First-principles data

formula & symmetry & system & method & V/N [Å³ per atom] & experiment \\
\hline
ordered BaPd$_{2}$As$_{1.5}$Sb$_{0.5}$ & P-4m2, #115 & - & r2SCAN & 22.0 & - \\
Y$_{5}$LiIn$_{4}$ & P4/mmm, #123 & +0.8% uniaxial strain along [100] & r2SCAN & 26.3 & - \\
IrBiO$_{4}$ & C2/c, #15 & - & BEEF-vdW & 12.9 & - \\
Sr4ZnO5 & I4/m & - & rigid-ion Morse (force field) & 15.5 & - \\
Pt$_{7}$Pd$_{2}$ & P-62m, #189 & - & PET-OMat-S (machine-learned potential) & 15.7 & - \\
ZnTe & P6422 & - & AM05 & 25.4 & ZnTe (F-43m): volume = 28.08 Å³/atom (diffraction) \\
Cu$_{2}$GaScO$_{4}$ & P-3m1, #164 & - & LDA+U & 11.5 & - \\
Co$_{2}$NiGa & P4/mmm, #123 & spins parallel & TM & 11.2 & - \\